crystal & space group & case & method & remark & result & expt. \\
\hline
LiAu$_{2}$PbSn$_{2}$ & R3m & - & MACE-MPA-0 (machine-learned potential) & - & bulk modulus 48 GPa & - \\
Ge$_{2}$Y$_{2}$Te$_{5}$ & P$\bar{3}$m1 & - & DFT (LDA) & - & mean electron effective mass 0.17 m_e & - \\
MnGe4Se2Te3 & I4mm & +2% uniaxial strain along [001], other dimensions held & DFT (PBE) & - & uniaxial stress, positive in tension 1.167 GPa & - \\
ordered Ge$_{0.25}$Si$_{0.75}$O$_{2}$ & P312 & - & rigid-ion Morse (force field) & - & volume 18 Å³/atom & - \\
Mn$_{3}$TeO$_{6}$ & R3 & - & PET-OMat-S (machine-learned potential) & - & volume 12 Å³/atom & Mn3TeO6 (R-3): volume = 12.11 Å³/atom (293 K, diffraction) \\
CrNbS4 & P-6m2 & +1% biaxial strain in the (0001) plane & rev-vdW-DF2 & doubtful & volume 18 Å³/atom & - \\
WMoS2Se2 & P3m1 & - & DFT (LDA) & - & calculated band gap 0.8 eV & WMoS2Se2 (alloy, P63/mmc): optical gap = 1.74 eV (nanostructure, UV-Vis absorbance) \\
Ga$_{2}$NP & R3m & - & DFT (PBE) & - & density 4.737 g/cm³; mean distance to the nearest neighbour 2.089 Å; lattice constant a 3.561 Å; lattice constant c 17.66 Å; mean distance from the Ga site to its first shell of neighbours 2.093 Å & - \\
ordered MoReS$_{3.5}$Se$_{0.5}$ & P3m1 & +4.5% biaxial strain in the (0001) plane & PBE+D3(BJ) & - & density of states within about 0.4 eV of the Fermi level 0.462 states/eV per atom; energy relative to the unstrained cell 35.99 meV/atom; mean in-plane stress, positive in tension 7.181 GPa & - \\
GeSiN2O & Cc & - & MACE-MPA-0 (machine-learned potential) & - & energy relative to the Cm order 6.258 meV/atom & - \\
BAl$_{2}$As$_{2}$Sb & Imm2 & - & DFT (PBEsol) & - & formation energy -0.1 eV/atom & - \\
YNbO$_{4}$ & I$\bar{4}$m2 & - & DFT (PBEsol) & - & lowest optical phonon at the zone centre (negative if imaginary) -157.4 cm⁻¹ & - \\